Formula  Space group  Case  Functional  Remark  Result  lab value
MnCoSi  Pnma, #62  (100) surface, 11.2 Å film  GGA-PBEsol  -  calculated band gap 0.00 eV  -
bcc indium metal  -  -  PET-OMAD-S (machine-learned potential)  -  volume 25.8 Å³/atom  In (I4/mmm): volume 26.14 Å³/atom (diffraction)
WGeSi  I4mm  -  GGA-PBEsol  without LO-TO splitting  top optical phonon 373 cm-1  -
copper (Cu)  -  (001) surface, 5.4 Å film  rVV10  -  density of states within about 0.2 eV of the Fermi level 0.328 states/eV per atom  -